Calculated properties

Within GGA-PBE, ilmenite-type ZnGeO3 (R-3, #148) ((10-10)-plane biaxial strain: +0.5%) is found to have a strain-induced change in total energy of 0.332 meV atom⁻¹ and a mean in-plane stress σ_∥ (positive = tensile) of 1.200 GPa. VTaC2 (P4/mmm, #123) was studied in optB86b-vdW, where its C13 equals 116.0 GPa, its C33 equals 718.1 GPa and its C44 equals 179.1 GPa. Within GGA-PBEsol, Cu2GaScO4 (P-3m1) is found to have a C33 of 440.6 GPa and a C44 of 22.89 GPa. Within PET-MAD-S 1.6 (machine-learned potential), Ca3MgF8 (Cmmm, #65) is found to have a cell volume per atom of 12.6 Å3/atom. Ru5GeSi4 (R-3m, #166) (applied [1-100]–[11-20] shear of +1.2%) was studied in SevenNet-l3i5 (machine-learned potential), where its strain-induced change in total energy equals 0.332 meV atom⁻¹ and its stress in shear equals 0.680 GPa. Mg3Sn2O5 (Immm, #71) was studied in GGA-PBE, where its density equals 4.840 g/cc, its mean nearest-neighbor separation equals 2.100 Å, its a equals 3.103 Å, its lattice parameter b equals 4.218 Å, its lattice parameter c equals 20.47 Å and its ⟨d_NN⟩ (Sn site, 6-fold coordination) equals 2.581 Å. Si3CO8 (C2, #5) ((001)-plane biaxial strain: +1.5%) was studied in GW (G0W0@PBE), where its calculated band gap E_g equals 8.84 eV. Experiment gives unstrained LiCl (Fm-3m) a volume of 17.00 Å³/atom (diffraction). Within r²SCAN, rocksalt LiCl ((001)-plane biaxial strain: -2%) is found to have a cell volume per atom of 16.0 Å3/atom. Within LAK, ZrTiN2 (P4/mmm) is found to have a density of electronic states g(E) within roughly 0.2 eV on either side of the Fermi level of 0.395 states/eV per atom and an avg. Fermi velocity v_F of 7.648 10⁵ m/s. As measured, BaZrO3 (Pm-3m) has a volume of 14.73 Å³/atom (diffraction). BaZrO3 (I4/mcm) was studied in GGA-PBE, where its cell volume per atom equals 15.1 Å3/atom. Sn2PbSi (P21/m, #11) was studied in r²SCAN, where its density of electronic states g(E) within roughly 0.2 eV on either side of the Fermi level equals 0.070 states/eV per atom. Ga6Al2N7P (Cm, #8) was studied in PET-OMat-S (machine-learned potential), where its G_VRH equals 86.77 GPa and its VRH Young's modulus equals 217.9 GPa. LaRhGe3 (I4mm, #107) ((110)-plane biaxial strain: +3%) was studied in MACE-MPA-0 (machine-learned potential), where its strain-induced change in total energy equals 17.32 meV atom⁻¹ and its mean in-plane stress σ_∥ (positive = tensile) equals 4.446 GPa. Within r²SCAN, HfZrNb2O8 (Amm2) (+1% biaxial strain in the (001) plane) is found to have an a of 3.601 Å, a lattice parameter b of 7.199 Å, a lattice parameter c of 10.18 Å, a density of 7.343 g/cc, a mean nearest-neighbor separation of 2.056 Å and a d_min(Hf–first shell) of 2.057 Å. gamma-brass Cu5Zn8 (+1% (001) biaxial strain, out-of-plane dimension fixed) was studied in GGA-PBE, where its strain-induced change in total energy equals 1.685 meV atom⁻¹ and its mean in-plane stress σ_∥ (positive = tensile) equals 2.354 GPa. As measured, GeS (Pnma) has a formation enthalpy of -69 kJ/mol (298 K). GeS (Ibam, #72) was studied in PET-MAD-S 1.6 (machine-learned potential) (remark: doubtful: it includes the strain energy of another functional's geometry), where its ΔH_f equals -0.18 eV per atom.